Calculations on ZrSiO4 in F-43m with MACE-MPA-0+D3(BJ) (machine-learned potential) yield a volume of 24.0 Å³/atom. In experiments on ZrSiO4 (I41/amd), the volume is 10.90 Å³/atom (diffraction).

Calculations on HfMoN₂ in P3m1 ((0001) in-plane biaxial strain of -2.4%) with GGA-PBEsol yield a volume of 10.3 Å³/atom.

With DFT-LDA, we obtain for InGa₄BN₆ in Cm a computed smallest direct gap of 1.506 eV.

With GGA-PBE, we obtain for CoB in Pnma (uniaxially strained by +2.4% along [010]) an energy relative to the unstrained cell of 4.300 meV/atom and a uniaxial stress, positive in tension of 7.815 GPa.

With r²SCAN, we obtain for Bi2Os2O7 in Fd-3m (+0.75% biaxial strain in the (001) plane) an energy relative to the unstrained cell of 1.231 meV/atom and a mean in-plane stress, positive in tension of 2.349 GPa.

With PBE+D3(BJ), we obtain for CuI in P3m1 ((0001) in-plane biaxial strain of -1%) a hole mass (harmonic mean over directions) of 0.627 m_e, an energy relative to the unstrained cell of 1.399 meV/atom and a mean in-plane stress, positive in tension of -0.848 GPa. In experiments on unstrained CuI (γ, F-43m), the hole mass is 1.4 m_e.

With DFT-LDA, we obtain for SnGeSe₄ in C2 (remark: doubtful: it includes the strain energy of another functional's geometry) an energy relative to the C2/m order of 0.541 meV/atom.

With SCAN, we obtain for B2 TiCo (remark: doubtful) a density of states within about 0.2 eV of the Fermi level of 1.435 states/eV per atom and a mean Fermi velocity of 3.056 10⁵ m/s.

With GGA-PBE, we obtain for RuNbO₄ in Cmmm (+1.5% shear, axes [001] and [010]) a density of states within about 0.2 eV of the Fermi level of 0.562 states/eV per atom, a spin polarisation near the Fermi level of -45.48 %, a largest spin moment on one atom of 0.815 μB, an energy relative to the unstrained cell of 0.494 meV/atom and a shear stress of 0.925 GPa.

Calculations on Sc₂GaAl₃N₆ in P3m1 with PET-OMAD-S+D3(BJ) (machine-learned potential) (remark: without LO-TO splitting) yield a top optical phonon of 769 cm-1.

Calculations on MgGePBi in R3m (+1.6% uniaxial strain along [1-100]) with PBE+D3(BJ) yield a mean Fermi velocity of 7.385 10⁵ m/s.

With PET-OMAD-S (machine-learned potential), we obtain for InAlN2 in R3m a shear modulus (Hill average) of 72.88 GPa, a Young's modulus (Hill average) of 189.6 GPa, an elastic constant C11 of 265.5 GPa, an elastic constant C12 of 101.3 GPa, an elastic constant C13 of 90.09 GPa and an elastic constant C33 of 338.4 GPa.

With GGA-PBE, we obtain for hcp Co in P6₃/mmc ((0001) in-plane biaxial strain of -4.5%) a lowest optical phonon at the zone centre (negative if imaginary) of 148.1 cm⁻¹.

With MACE-MPA-0 (machine-learned potential), we obtain for breithauptite (NiSb) in P6₃/mmc (uniaxially strained by +2% along [0001]) (remark: without LO-TO splitting) a top optical phonon of 225 cm-1.

With rSCAN, we obtain for Li2NiHfS4 in P2/m (remark: doubtful: the gap is so narrow that the bands may be inverted) a mean electron mass of 0.40 m_e.

With GGA-PBEsol, we obtain for Cd₂ZnS₂Se in I-4m2 a volume of 23.8 Å³/atom.